Computed values

At the PBEsol level, an As_Ge center (site 2 of 4) in Si8CGe7 (Amm2) (14.3% As-doped) shows an electronic DOS in a window of about ±0.4 eV centered on the Fermi energy of 0.142 states/eV per atom.

At the revPBE level, GaInAsSb (R3m) (remark: doubtful: it includes the strain energy of another functional's geometry) shows an E_f of -0.16 eV per atom.

According to PBE, the (100) surface of InBi (P4/nmm) (4.9 Å film) (remark: doubtful: it includes the strain energy of another functional's geometry) has a surface energy of 0.25 J/m2.

According to PBE, the (010) surface plane of Ge5Si (Imm2) (12.1-Å-thick slab passivated with hydrogen) has a slab thickness between the outermost non-H nuclei of 9.991 angstrom and a smallest separation between two non-hydrogen atoms of 2.417 angstrom.

According to EAM (force field), the (11-20) surface plane of AuAg (P-6m2) (film thickness 5.9 Å) has a surface energy of 1.11 J/m2.

In the lab, CeTe3 (Cmcm) shows b = 26.02 Å (single crystal, X-ray diffraction, on the paper's own axes). According to rev-vdW-DF2, CeTe3 (Cmcm) has an a-axis length of 4.398 angstrom, a b-axis length of 25.45 angstrom, a lattice constant c of 4.407 angstrom, a crystallographic density D_x of 7.042 g/cc, a mean nearest-neighbor separation of 3.179 angstrom and an average interlayer spacing of 12.72 angstrom.

According to LAK, TiC2O6 (C222) has an electron effective mass m* of 2.06 m_e.

At the PBEsol level, the (001) surface plane of diamond cubic Si (10.9-Å-thick slab passivated with hydrogen) shows an electron affinity (EA) of 3.91 eV.